DFT results

* wurtzite ZnSe in P63mc: MACE-MPA-0 (machine-learned potential) Hill shear modulus 25.92 GPa, Young's modulus E in the Hill approximation 67.79 GPa, elastic constant C11 95.74 GPa, elastic constant C12 46.48 GPa, elastic constant C13 33.32 GPa, elastic constant C33 111.5 GPa; vs measured: ZnSe (F-43m): shear modulus = 29.1 GPa; ZnSe (zincblende, F-43m): Young's modulus = 67 GPa
* trigonal Cu2InAlS4 in P-3m1: SevenNet-l3i5 (machine-learned potential) Hill shear modulus 15.94 GPa, Young's modulus E in the Hill approximation 44.25 GPa, elastic constant C11 76.39 GPa, elastic constant C12 35.34 GPa, elastic constant C13 52.61 GPa, elastic constant C33 251.2 GPa
* rhombohedral W3Mn in R-3m: PET-OMat-S (machine-learned potential) Hill shear modulus 118.1 GPa, Young's modulus E in the Hill approximation 307.7 GPa, elastic constant C11 411.9 GPa, elastic constant C12 174.4 GPa, elastic constant C13 177.9 GPa, elastic constant C33 452.6 GPa
* trigonal NbTaN2 in P-3m1: PET-OMat-S (machine-learned potential) Hill shear modulus 182.3 GPa, Young's modulus E in the Hill approximation 457.3 GPa, elastic constant C11 494.5 GPa, elastic constant C12 202.5 GPa, elastic constant C13 182.4 GPa, elastic constant C33 688.8 GPa
* 6H-PbI2: r2SCAN+rVV10 Hill shear modulus 6.84 GPa, Young's modulus E in the Hill approximation 17.67 GPa, elastic constant C11 26.27 GPa, elastic constant C12 10.49 GPa, elastic constant C13 9.12 GPa; vs measured: PbI2 (CdI2 type, P-3m1): shear modulus = 6.59 GPa (298 K, Hill average from single-crystal constants, Brillouin scattering)
* wurtzite SiGe in P63mc: PBE Hill shear modulus 54.96 GPa, Young's modulus E in the Hill approximation 132.2 GPa, total energy with respect to the Pmma structure 24.65 meV atom⁻¹, Voigt-Reuss-Hill Poisson ratio ν_VRH 0.203, empirically estimated Vickers hardness 8.298 GPa
* cubic AlN in Fm-3m: PBEsol Hill shear modulus 227.6 GPa, Young's modulus E in the Hill approximation 530.8 GPa, elastic constant C11 458.9 GPa, elastic constant C12 167.8 GPa, elastic constant C44 307.2 GPa; vs measured: AlN (P63mc): shear modulus = 126 GPa (ceramic, hot-pressed), Young's modulus = 320 GPa (ceramic, 170 W/m/K grade substrate)
* TaRuO4 in Cmmm: PET-OMat-S (machine-learned potential) Hill shear modulus 74.32 GPa, Young's modulus E in the Hill approximation 199.9 GPa, Voigt-Reuss-Hill Poisson ratio ν_VRH 0.345, aggregate compressional wave velocity V_P 6.138 km s⁻¹, polycrystalline transverse sound velocity 2.987 km s⁻¹, Debye temperature (elastic) 442.7 K
* rhombohedral Bi2FeAlO6 in R3: PET-OMat-S (machine-learned potential) (remark: not the ground state) Hill shear modulus 56.04 GPa, Young's modulus E in the Hill approximation 144.8 GPa, elastic constant C11 244.2 GPa, elastic constant C12 115.6 GPa, elastic constant C13 46.26 GPa, elastic constant C33 174.5 GPa
* monoclinic WMoN2 in Cc: MACE-MPA-0 (machine-learned potential) (remark: doubtful) Hill shear modulus 223.2 GPa, Young's modulus E in the Hill approximation 574.4 GPa, Voigt-Reuss-Hill Poisson ratio ν_VRH 0.286, aggregate compressional wave velocity V_P 7.614 km s⁻¹, polycrystalline transverse sound velocity 4.165 km s⁻¹, Debye temperature (elastic) 643.3 K
* cubic CsPbBr3 in Pm-3m: PBE Hill shear modulus 8.01 GPa, Young's modulus E in the Hill approximation 21.03 GPa, elastic constant C11 43.05 GPa, elastic constant C12 6.55 GPa, elastic constant C44 4.27 GPa; vs measured: C44 = 2.45 GPa (at 420 K, by inelastic neutron scattering, on a single crystal); CsPbBr3 (Pnma): Young's modulus = 15.8 GPa
* trigonal Rb4SnPtBr12 in P-3m1: SevenNet-0 (machine-learned potential) Hill shear modulus 2.85 GPa, Young's modulus E in the Hill approximation 7.78 GPa, elastic constant C11 18.91 GPa, elastic constant C12 9.20 GPa, elastic constant C13 4.91 GPa, elastic constant C33 14.39 GPa